DFT-r2SCAN run on Ti2ZrCN2 (space group No. 156) finished: lattice constant a = 3.116 Å, lattice constant c = 7.602 Å, density = 5.896 g/cm³, mean distance to the nearest neighbour = 2.170 Å, shortest distance from C to its first shell of neighbours = 2.156 Å, longest distance from C to its first shell of neighbours = 2.264 Å
DFT-PBE run on face-centered cubic cobalt finished: density of states within about 0.2 eV of the Fermi level = 1.192 states/eV per atom, mean Fermi velocity = 3.674 10⁵ m/s, spin polarisation near the Fermi level = -74.50 %, shear modulus (Hill average) = 99.77 GPa, Young's modulus (Hill average) = 258.4 GPa, elastic constant C11 = 287.4 GPa [measured: Young's modulus = 199.7 GPa (β (fcc), 298 K), C11 = 225 GPa (298 K); Co (P63/mmc): shear modulus = 80 GPa (298 K)]
DFT-PBEsol run on GaAl4As5 (space group No. 160), +2.4% uniaxial deformation along [0001], cell otherwise fixed finished: mean distance to the nearest neighbour = 2.472 Å, shortest distance from As to its first shell of neighbours = 2.471 Å, longest distance from As to its first shell of neighbours = 2.500 Å
rigid-ion Morse (force field) run on barium titanate (space group No. 38), uniaxially strained by +1.5% along [010] (remark: doubtful) finished: volume = 12.9 Å³/atom [measured: unstrained BaTiO3 (Amm2): volume = 12.85 Å³/atom (diffraction)]